{"compound": "scandium digermanide (ScGe2)", "space_group": "No. 63", "system": "(001) slab, t_film = 7.6 Å", "method": "r2SCAN+SOC", "computed energy gap [eV]": 0.00, "measured": "bulk ScGe2 (Cmcm): band gap 0 eV (a metal, no gap)"}
{"compound": "Sn2CuLi2", "space_group": "No. 141", "method": "rev-vdW-DF2", "density of electronic states g(E) within roughly 0.2 eV on either side of the Fermi level [states/eV per atom]": 0.269}
{"compound": "aluminium sulfide (Al2S3)", "system": "point defect Zn_{Al} (6-fold site) in a sheet, 1/8 substitution", "method": "EV93", "remark": "doubtful", "ionisation energy [eV]": 6.23}
{"compound": "AuCrSe4", "space_group": "No. 10", "system": "point defect Nb_{Cr}, 1/4 substitution", "method": "r²SCAN", "remark": "doubtful", "net spin magnetisation per cell [μB]": 1.004}
{"compound": "(110)-oriented NiCo2Fe surface", "space_group": "No. 99", "system": "t_film = 5.2 Å", "method": "BEEF-vdW", "magnetic moment per atom [μB per atom]": 1.71}
{"compound": "Ba2LaYSe4", "space_group": "P2/m", "system": "neutral Ba vacancy (site 2 of 2), 32-atom cell", "method": "GGA-PBEsol", "density of electronic states g(E) within roughly 0.4 eV on either side of the Fermi level [states/eV per atom]": 0.360}
{"compound": "(10-10)-oriented Ba3Se2Po surface", "space_group": "No. 164", "system": "t_film = 12.3 Å", "method": "HSE06", "average distance from each atom to its closest neighbor [Å]": 3.150, "height difference between the highest and lowest nuclei in the film [Å]": 10.55, "shortest nearest-neighbor distance [Å]": 3.032}
{"compound": "(10-10)-oriented Ir3VCa2 surface", "space_group": "No. 194", "system": "t_film = 4.7 Å", "method": "r2SCAN+SOC", "density of electronic states g(E) within roughly 0.2 eV on either side of the Fermi level [states/eV per atom]": 0.967}
{"compound": "Mg2YAg", "space_group": "F-43m", "system": "(110) surface, 9.9 Å film", "method": "r2SCAN+D3(BJ)+SOC", "density of electronic states g(E) within roughly 0.2 eV on either side of the Fermi level [states/eV per atom]": 0.682}
{"compound": "PdRuLa2", "space_group": "No. 225", "method": "r2SCAN+SOC", "density of electronic states g(E) within roughly 0.2 eV on either side of the Fermi level [states/eV per atom]": 0.568, "mean Fermi velocity ⟨vF⟩ [10⁵ m/s]": 3.819}
{"compound": "Zr3Ti2Pt3", "space_group": "P63/mcm", "system": "neutral Zr-on-Pt antisite, 32-atom cell", "method": "HSE06", "density of electronic states g(E) within roughly 0.4 eV on either side of the Fermi level [states/eV per atom]": 0.634}
{"compound": "HgCd2S2Se", "space_group": "No. 44", "method": "PET-MAD-S 1.6 (machine-learned potential)", "mean atomic volume [Å3/atom]": 26.8}
{"compound": "(100)-oriented Ni8Pt surface", "space_group": "No. 139", "system": "t_film = 11.2 Å", "method": "r²SCAN", "average distance from each atom to its closest neighbor [Å]": 2.417, "height difference between the highest and lowest nuclei in the film [Å]": 9.809, "shortest nearest-neighbor distance [Å]": 2.328}
{"compound": "Pd4Cr", "system": "(001)-cut slab, ~8 Å thick, outermost Cr replaced by Ta", "method": "HSE06", "density of electronic states g(E) within roughly 0.2 eV on either side of the Fermi level [states/eV per atom]": 0.382, "spin polarization around the Fermi energy [%]": -12.12, "highest spin magnetic moment among all atomic sites [μB]": 3.797}
{"compound": "(100)-oriented Co2RhIr surface", "space_group": "No. 119", "system": "t_film = 3.6 Å", "method": "vdW-DF-cx", "remark": "doubtful: it includes the strain energy of another functional's geometry", "specific surface energy [J/m^2]": 3.23}
{"compound": "Zr3Co2Zn", "space_group": "P4/mmm", "system": "neutral Co-on-Zr antisite (next to 8 Co and 6 Zr), 24-atom cell, from the pure elements", "method": "HSE06", "remark": "doubtful: it includes the strain energy of another functional's geometry", "formation energy [eV]": -8.06}
{"compound": "Zn12CuAg3", "space_group": "No. 123", "system": "point defect Hg_{Ag} (site 2 of 2), dopant: Hg, 8.33%", "method": "r²SCAN", "density of electronic states g(E) within roughly 0.4 eV on either side of the Fermi level [states/eV per atom]": 0.253}
{"compound": "SnZnGeO5", "space_group": "No. 15", "method": "r²SCAN", "lattice parameter a [Å]": 7.640, "length of lattice vector b [Å]": 8.367, "c [Å]": 7.481, "volumetric mass density [g cm⁻³]": 5.367, "average distance from each atom to its closest neighbor [Å]": 1.822, "angle β between the conventional lattice vectors a and c [degrees]": 119.4}
{"compound": "AgAu4Nb", "space_group": "No. 123", "method": "GGA-PBEsol", "lowest optical phonon frequency at Γ (imaginary shown as negative) [1/cm]": 46.03}
{"compound": "MoCr2W2ZrN6", "space_group": "No. 149", "method": "PBEsol+DMFT", "maximum dynamically screened moment of a d shell in the paramagnetic state [μB]": 0.492, "maximum instantaneous local moment of a d shell [μB]": 1.906, "quasiparticle mass enhancement": 1.305}
{"compound": "rutile germania", "system": "point defect Li_{Ge}, 1/8 substitution", "method": "r²SCAN", "ΔE_sub [eV]": 6.25}
{"compound": "Al2Ga5N5As2", "space_group": "No. 8", "method": "r²SCAN", "E_f [eV per atom]": -0.56}
{"compound": "Ruddlesden–Popper Sr3Ti2O7", "space_group": "I4/mmm", "system": "Lu substituting for Sr (12-fold site), 1 in 6", "method": "r²SCAN", "lattice parameter a [Å]": 3.906, "c [Å]": 20.29, "relative change in volume per atom [%]": -0.572}
{"compound": "Ru4Cr9", "space_group": "No. 166", "method": "r²SCAN", "density of electronic states g(E) within roughly 0.4 eV on either side of the Fermi level [states/eV per atom]": 0.976}